First-principles data

- Li2AgCrF6 [P21/c]: PBE+U net magnetization 0.3 μB/atom
- orthorhombic FeCoNi [Pmm2, No. 25]: DFT-PBE net magnetization 1.6 μB/atom; vs measured: Fe0.3333Co0.3333Ni0.3333 (alloy, Fm-3m): saturation moment per atom = 1.7 μB (5 K, SQUID magnetometry)
- hexagonal V₂WMoS₈ [P6̄m2, No. 187]: hybrid DFT (HSE06) net magnetization 0.2 μB/atom
- cubic Fe₂GeN₄ [Fd3̄m, No. 227]: DFT-PBE net magnetization 0.6 μB/atom